## LaPdSi (P-6m2), under uniaxial strain of -1.2% in the [1-100] direction
HSE results
average volume per atom: 22.4 Å³ per atom

## NbV2Fe3Ir3Ni3 (P-1)
r²SCAN results
remark: doubtful
average volume per atom: 12.8 Å³ per atom

## Mg2HfRh4In (P4/mmm)
GGA-PBEsol results
average volume per atom: 15.5 Å³ per atom

## Hf2Sn (I4/mcm)
DFT-LDA results
average volume per atom: 20.9 Å³ per atom

## Pb2SiGe3 (P3m1)
HSE results
average volume per atom: 28.0 Å³ per atom

## YNi2GeAs (Fmm2)
GGA-PBEsol results
average volume per atom: 15.5 Å³ per atom

## Ta3NbAl4 (Pm)
r²SCAN results
average volume per atom: 16.6 Å³ per atom

## CsRb2ReO4 (I-4)
OFR2 results
average volume per atom: 21.4 Å³ per atom

## AgAlS2 (P3m1), -0.8% biaxial strain in the (11-20) plane
WC results
average volume per atom: 17.9 Å³ per atom
lab value: unstrained AgAlS2 (P3m1): volume = 18.14 Å³/atom (diffraction)

## Sr2TeH2 (I4/mmm)
PET-MAD-S 1.6 (machine-learned potential) results
average volume per atom: 22.5 Å³ per atom

## CoNi3In4 (Im-3m)
r²SCAN results
average volume per atom: 15.2 Å³ per atom

## In4Sb3P (Cm)
r²SCAN results
average volume per atom: 32.7 Å³ per atom

## B5N2P2As (I-4m2), -1% uniaxial strain along [001]
GFN1-xTB (tight binding) results
average volume per atom: 9.7 Å³ per atom

## Bi2Rh (C2/m)
PET-MAD-S 1.6 (machine-learned potential) results
average volume per atom: 24.8 Å³ per atom
lab value: Bi2Rh (P21/c): volume = 24.14 Å³/atom (diffraction)

## Ga6As5Sb (P-4m2)
GFN1-xTB (tight binding) results
average volume per atom: 24.9 Å³ per atom

## ordered HgSe0.75Te0.25 (R3m), under biaxial strain of +1.2% in the (11-20) plane
r²SCAN results
average volume per atom: 31.4 Å³ per atom

## ordered Cd0.8Zn0.2S0.8Se0.2 (R3m)
DFT-LDA results
average volume per atom: 23.2 Å³ per atom

## Bi2O2S (Pnnm), under uniaxial strain of +1% in the [001] direction
BEEF-vdW results
average volume per atom: 19.1 Å³ per atom

## Ba3Hg2Cd2As4 (P-3m1)
WC results
average volume per atom: 27.5 Å³ per atom

## wurtzite InAs, under biaxial strain of -3% in the (0001) plane
DFT-LDA results
average volume per atom: 26.1 Å³ per atom
lab value: unstrained InAs (F-43m): volume = 27.79 Å³/atom (diffraction)

## Ca3LaFe4C4 (I4mm), under biaxial strain of -1% in the (100) plane
r2SCAN+SOC results
average volume per atom: 16.0 Å³ per atom

## Sc2AgGa3 (Pmm2), at 8 gigapascals
PET-OMat-S (machine-learned potential) results
average volume per atom: 17.0 Å³ per atom

## Ba2CaSr3F6 (C2/m)
optPBE-vdW results
average volume per atom: 26.7 Å³ per atom

## RhAgCu4 (F-43m)
HSE results
average volume per atom: 13.1 Å³ per atom